Q: What does DFT (PBE) give for AuCu3-type ScIn3 (Pm-3m, no. 221) (under biaxial strain of -1.5% in the (111) plane)?
A: The density of states within about 0.2 eV of the Fermi level is 0.510 states/eV per atom.

Task: estimate the TPSS result for Fe6ZnSn (P2/m, no. 10).
Answer: density of states within about 0.2 eV of the Fermi level 0.675 states/eV per atom, spin polarisation near the Fermi level -39.29 % and largest spin moment on one atom 2.634 μB

Q: What does revPBE give for Ti (Im-3m)?
A: The density of states within about 0.2 eV of the Fermi level is 2.402 states/eV per atom and the mean Fermi velocity is 2.829 10⁵ m/s.

Task: estimate the DFT (PBE) result for dinickel germanide (Ni2Ge) (P63/mmc, no. 194) (under 15 GPa pressure).
Answer: density of states within about 0.2 eV of the Fermi level 0.574 states/eV per atom

Q: What does DFT (PBEsol) give for MnCoPd3Pt3 (Pmm2, no. 25) (in the MnCoPd3Ni3 lattice)?
A: The density of states within about 0.2 eV of the Fermi level is 1.172 states/eV per atom, the spin polarisation near the Fermi level is -32.58 % and the largest spin moment on one atom is 3.560 μB.

Q: What does DFT (PBEsol) give for CePd2Ga2 (P4/nmm, no. 129) (under biaxial strain of -0.75% in the (110) plane) (remark: doubtful: the average over energy may be far from the value at the Fermi level itself, and can even change the other way)?
A: The density of states within about 0.2 eV of the Fermi level is 1.599 states/eV per atom.

Q: What does PW91 give for NbMoS3 (P21/m) (+1.5% shear strain between [001] and [010])?
A: The density of states within about 0.2 eV of the Fermi level is 0.353 states/eV per atom.

Task: estimate the DFT (PBEsol) result for HfNbSi2 (Cmmm, no. 65).
Answer: density of states within about 0.2 eV of the Fermi level 0.540 states/eV per atom

Task: estimate the PW91 result for a sheet of WReS4.
Answer: density of states within about 0.2 eV of the Fermi level 0.542 states/eV per atom

Q: What does AM05 give for rutile niobium dioxide (under 6 GPa pressure)?
A: The density of states within about 0.2 eV of the Fermi level is 0.476 states/eV per atom.

Task: estimate the vdW-DF-C09 result for NiPt (P-6m2, no. 187) (+3.6% [0001] uniaxial strain).
Answer: density of states within about 0.2 eV of the Fermi level 1.830 states/eV per atom, mean Fermi velocity 2.480 10⁵ m/s, spin polarisation near the Fermi level -76.40 %, largest spin moment on one atom 0.801 μB and uniaxial stress, positive in tension 9.404 GPa
Experimentally, unstrained Ni0.5Pt0.5 (alloy, Fm-3m) has an ordered moment of 0.28 μB (for Ni, magnetic diffuse neutron scattering).

Task: estimate the LAK result for BaSrRu2O6 (Imm2).
Answer: density of states within about 0.2 eV of the Fermi level 0.284 states/eV per atom, spin polarisation near the Fermi level -81.96 % and largest spin moment on one atom 1.434 μB

Q: What does DFT (PBEsol) give for W2IrCo5 (Amm2, no. 38)?
A: The density of states within about 0.2 eV of the Fermi level is 0.755 states/eV per atom, the spin polarisation near the Fermi level is -0.72 % and the largest spin moment on one atom is 0.514 μB.

Q: What does DFT-LDA give for In2Al2NAs3 (Pm, no. 6) (-2.4% [100] uniaxial strain)?
A: The density of states within about 0.2 eV of the Fermi level is 0.082 states/eV per atom, the energy relative to the unstrained cell is 2.136 meV/atom and the uniaxial stress, positive in tension is -1.293 GPa.

Q: What does DFT (PBE) give for Zr3Al (Pm-3n)?
A: The density of states within about 0.2 eV of the Fermi level is 1.114 states/eV per atom.

Q: What does DFT (PBE) give for Ru5Pt3Ag2 (Cmmm, no. 65) (+1.5% [100] uniaxial strain)?
A: The density of states within about 0.2 eV of the Fermi level is 1.460 states/eV per atom, the spin polarisation near the Fermi level is -0.09 %, the largest spin moment on one atom is 0.372 μB, the energy relative to the unstrained cell is 2.257 meV/atom and the uniaxial stress, positive in tension is 3.234 GPa.

Task: estimate the DFT-LDA result for InBi (F-43m) (-2.4% biaxial strain in the (110) plane) (remark: doubtful).
Answer: density of states within about 0.2 eV of the Fermi level 0.135 states/eV per atom

Task: estimate the r2SCAN meta-GGA result for Ni3Cu5 (P2/m, no. 10) (under biaxial strain of +1.5% in the (010) plane) (remark: doubtful).
Answer: density of states within about 0.2 eV of the Fermi level 0.794 states/eV per atom

Q: What does DFT (PBE) give for Al3N2P (P3m1, no. 156)?
A: The density of states within about 0.2 eV of the Fermi level is 0.113 states/eV per atom.

Q: What does revTPSS give for tantalum (Ta) (Fm-3m, no. 225)?
A: The density of states within about 0.2 eV of the Fermi level is 1.189 states/eV per atom and the mean Fermi velocity is 5.698 10⁵ m/s.

Q: What does DFT (PBE) give for molybdenum diarsenide (MoAs2) (C2/m, no. 12) (+3.6% [001]/[010] shear strain)?
A: The density of states within about 0.2 eV of the Fermi level is 0.351 states/eV per atom.

Q: What does PW91 give for PdPtSbBi (P3m1, no. 156) (+5.4% [11-20]/[0001] shear strain)?
A: The density of states within about 0.2 eV of the Fermi level is 0.551 states/eV per atom and the mean Fermi velocity is 6.952 10⁵ m/s.

Q: What does revPBE give for NbWAsP3 (Cm, no. 8) (under biaxial strain of +1.2% in the (001) plane)?
A: The density of states within about 0.2 eV of the Fermi level is 0.436 states/eV per atom.

Task: estimate the DFT (PBEsol) result for AuCuCd2Pb2 (F222, no. 22).
Answer: density of states within about 0.2 eV of the Fermi level 0.350 states/eV per atom